Computed values

Calculations on orthorhombic Ag2NiSn(100) in Pmn21 (slab thickness = 9.1 Å) with r2SCAN meta-GGA yield a density of states within about 0.2 eV of the Fermi level of 0.499 states/eV per atom.
With r²SCAN+rVV10, we obtain for a sheet of monoclinic TaWS4 in Cm (1-layer slab) a cleavage energy of 0.38 J/m².
Calculations on orthorhombic Al3As2Sb(100) in Imm2 (slab thickness = 8.3 Å) with DFT (PBE) (remark: doubtful: it includes the strain energy of another functional's geometry) yield a surface energy of 0.64 J/m².
With DFT (PBE), we obtain for a (0001) film of Ru (about 9 Å thick, with Rh for the outermost Ru) a density of states within about 0.2 eV of the Fermi level of 1.252 states/eV per atom.
With DFT-LDA, we obtain for the (110) surface of ThSiO4 in I41/amd (10.1 Å film) an electron affinity of 3.19 eV.
With HSE06@PBE, we obtain for hexagonal SiSn(10-10) in P63mc (d_slab = 11.1 Å, hydrogen termination) a theoretical smallest direct gap of 1.405 eV.
Calculations on orthorhombic BaSrTi2O6 (BST50) in Amm2 with DFT (PBE) yield a lattice constant a of 3.957 Å, a lattice constant b of 7.917 Å, a lattice constant c of 8.193 Å, a density of 5.391 g/cm³, a mean distance to the nearest neighbour of 2.076 Å and a mean distance from Ti to its 5 nearest neighbours of 1.957 Å.
With DFT (PBEsol), we obtain for orthorhombic Ti2GaAl in Pmmm (remark: doubtful: it includes the strain energy of another functional's geometry) an energy of formation of -0.46 eV per atom.
Calculations on trigonal MgHg2S3(11-20) in P3m1 (slab thickness = 8.2 Å) with HSE06@PBE yield a theoretical band gap of 2.22 eV.
Calculations on the (110) surface of CsCl-type CsH in Pm-3m (8.2 Å film) with DFT (PBEsol) (remark: doubtful: it includes the strain energy of another functional's geometry) yield a surface energy of 0.20 J/m².
With DFT (PBE), we obtain for the point defect Va_{O}⁰ (site 3 of 3) in orthorhombic Li3VO4 (lithium orthovanadate) in Pmn21 (32-site supercell) a largest shift of a host atom of 0.210 Å.
Calculations on the point defect Vac_{S}⁰ in rhombohedral WSSe in R3m (vs. pure elements, 36 atoms/cell) with PET-OMat-S+D3(BJ) (machine-learned potential) yield a defect formation energy of 3.71 eV.
With PBE+D4, we obtain for the (010) surface of sinoite (disilicon dinitride oxide) (slab thickness = 8.3 Å) (remark: doubtful: it includes the strain energy of another functional's geometry) a surface energy of 2.27 J/m².
With DFT (PBEsol), we obtain for a (100) film of VO2 (vanadium dioxide) (~11 Å thick) a density of states within about 0.2 eV of the Fermi level of 0.472 states/eV per atom, a spin polarisation near the Fermi level of 79.54 % and a largest spin moment on one atom of 0.975 μB.
Calculations on the point defect Ga_{V}⁰ in cubic Sr2GaVO6 in Fm-3m (40-site supercell) with r2SCAN meta-GGA (remark: doubtful) yield a net spin moment of the cell of 0.039 μB.
Calculations on hexagonal vanadium diboride with DFT (PBEsol) yield a volume of 7.7 Å³ per atom. In the lab, it shows a volume of 7.93 Å³/atom (295 K, diffraction).
Calculations on a neutral Ti interstitial in BaTiS3 in Pm (30-atom cell, from the pure elements) with DFT (PBE) yield a defect formation energy of -0.34 eV.
With DFT-LDA, we obtain for a neutral O vacancy (next to 4 Y) in Y2Ru2O7 in Fd-3m (44-atom cell) (remark: doubtful) a net spin moment of the cell of 1.024 μB and a largest spin moment on one atom of 0.191 μB.
With DFT (PBE), we obtain for tetragonal In2PAs(110) in I-42d (slab thickness = 6.4 Å) an electron affinity of 4.42 eV.
Calculations on a sheet of trigonal SnSSe in P3m1 (3L) with HSE06@PBE (remark: doubtful) yield an electron affinity of 5.02 eV.
With DFT (PBEsol), we obtain for Sn substituting for Al (site 1 of 4) in Al4PAs3 in R3m (under +3% of biaxial strain in the (0001) plane ({111} on the underlying cubic axes), 1 in 16) (remark: doubtful: the moment doesn't fit the electron count, so bands are partly filled on this k-mesh) a net spin moment of the cell of 0.555 μB and a largest spin moment on one atom of 0.092 μB.
With DFT (PBEsol), we obtain for monoclinic NbW2Si6(001) in C2/m (slab thickness = 9.0 Å) a theoretical band gap of 0.00 eV.
Calculations on hexagonal close-packed lithium with DFT (PBEsol) yield a density of states within about 0.4 eV of the Fermi level of 0.477 states/eV per atom, a Drude plasma energy (mean over directions) of 6.485 eV, a Drude plasma energy (in the basal plane) of 6.396 eV, a Drude plasma energy (along c) of 6.659 eV, a resistivity times mean free path, ρλ (mean over directions) of 9.702 10⁻¹⁶ Ω m² and a resistivity times mean free path, ρλ (in the basal plane) of 9.857 10⁻¹⁶ Ω m². Experimentally, Li (Im-3m) has a plasma energy of 6.4 eV (Drude fit to optical data) and a plasma energy of 6.4 eV (by fitting optical data).
Calculations on the point defect Vac_{Hg}⁰ in monoclinic HgAlInS2Se2 in C2 (vs. pure elements, 35 atoms/cell) with r²SCAN+D3(BJ) (remark: doubtful: it includes the strain energy of another functional's geometry) yield a defect formation energy of 3.07 eV.